Simulation summary

Calculations on hcp magnesium (P6$_3$/mmc) (biaxial ε$_∥$ = -0.8%, (11$\bar{2}$0) plane) with EAM (force field) yield an E$_{strain}$ of 0.633 meV atom⁻¹ and a mean in-plane stress (negative in compression) of -0.550 GPa.
Calculations on Ga$_2$PAs (Pmn2$_1$) with LDA yield a computed band gap E$_g$ of 1.02 eV. As measured, Ga2PAs (alloy, F-43m) has a band gap of 2.0 eV (300 K).
Calculations on ZrTiSe4 (Cmmm) with MACE-MPA-0 (machine-learned potential) yield a volume of 25.3 Å³/atom. Experimentally, ZrTiSe4 (P2/m) has a volume of 23.13 Å³/atom (diffraction).
With PBEsol, we obtain for a sheet of NbMoSe4 a work function of 5.53 eV.